First-principles data

When In2Te5(I) is calculated with r2SCAN+rVV10 with independent particles and HSE06's gap, where absorption reaches 1 per μm (remark: by direct transitions alone, 0.36 eV above the indirect gap), the photon energy at which the absorption coefficient reaches 1 μm⁻¹ is 1.71 eV.
We ran optB86b-vdW on AgBiSCl2 in Cmcm and found that its heat of formation is -0.74 eV/atom.
We ran r2SCAN+rVV10 on orthorhombic GaThN in Cmcm, #63 and found that its heat of formation is -1.30 eV/atom.
When tetragonal CaPd2Bi2 in P4/nmm, #129 is calculated with r2SCAN, the magnetic moment per atom is 0.00 μB/atom.
We ran r2SCAN on hexagonal Ta3AsTe3 in P63/m, #176 and found that its bulk modulus is 82 GPa, its shear modulus G is 52 GPa and its E is 129 GPa.
When Heusler MgPd2In is calculated with r2SCAN, the solar absorptivity of a planar surface is 24 %, the −ε1/ε2 at 633 nm is 2.30, the reflectance (633 nm) is 78 %, the luminous transmittance in daylight (10 nm film) is 61 %, the reflectance contrast between polarisations at 633 nm is 0 points and the plasma frequency anisotropy ωp,mid/ωp,max along the principal axes is 1.
When trigonal Sc2AsCl2 in P-3m1, #164 is calculated with r2SCAN+rVV10, the magnetic moment per atom is 0.00 μB/atom.
We ran HSE06 on beta-LiAsSe2 and found that its computed smallest direct gap is 1.35 eV. Experiment gives LiAsSe2 (Cc) a band gap of 1.11 eV (powder).
When monoclinic SrGaAlO4 in P21, #4 is calculated with r2SCAN, the magnetic moment per atom is 0.00 μB/atom.
When trigonal TlPd2Se3 in P-3m1, #164 is calculated with r2SCAN+rVV10, the atomic volume is 22.5 Å³/atom.
When trigonal Tl6O2Se in P31m, #157 is calculated with r2SCAN+rVV10, the heat of formation is -0.56 eV/atom.
When cubic V6IrSi in Pm-3, #200 is calculated with r2SCAN, the phonon-limited resistivity at 300 K along the most conductive direction (r2SCAN) is 91.10 uOhm cm.
When tetragonal Na2Pb5Sn in P4/mmm, #123 is calculated with r2SCAN+rVV10, the magnetic moment per atom is 0.00 μB/atom.
When rhombohedral Ca13Mg8Te7O42 in R3, #146 is calculated with r2SCAN, for one domain at 0 K, the magnitude of the longitudinal piezoelectric coefficient d33 along c is 30.6 pC/N.
We ran r2SCAN with the coupling to phonons on tetragonal Ti2InH2 in I4/mmm, #139 and found that its electronic specific heat coefficient γ calculated with r2SCAN is 8.68 mJ/(mol K²).
When rhombohedral BaTiO3 is calculated with HSE06+D3, the computed smallest direct gap is 4.08 eV, the theoretical density is 6.23 g/cc and the energy relative to the most stable decomposition products is -49 meV per atom. When BaTiO3 (P4mm) is measured, the density is 6.04 g/cm³. When BaTiO3 (tetragonal, P4mm) is measured, the smallest direct gap is 3.05 eV (single crystal, 298 K, from k^2 extrapolation, optical absorption edge).
We ran PBEsol on hexagonal Mg2Al in P-62m, #189 and found that its atomic volume is 20.3 Å³/atom.
We ran DD-r2SCANH with spin-orbit coupling on CsZn2(BO3)F2 in R32 and found that its computed band gap Eg is 8.27 eV.
We ran r2SCAN on orthorhombic Sr2Ge2TeO9 in I222, #23 and found that its atomic volume is 13.4 Å³/atom.
We ran vdW-DF3-opt2 on LiW2N4H3 in R3m and found that its atomic volume is 8.8 Å³/atom.
When rutile-type BeF2 in P42/mnm (no spin) is calculated with r2SCAN+U, the atomic volume is 7.5 Å³/atom. Measurements on BeF2 (P6222) find a volume of 12.43 Å³/atom (diffraction).
When Zr3IrPt2Ga3 in P-62m is calculated with r2SCAN, the computed band gap Eg is 0.00 eV.
We ran r2SCAN on cubic CsAgPdCl6 in F-43m, #216 and found that its me* is 0.39 m_0.
We ran PBEsol with the coupling to phonons on YbCd2 in P63/mmc and found that its electronic heat capacity coefficient γel is 5.43 mJ/(mol K²).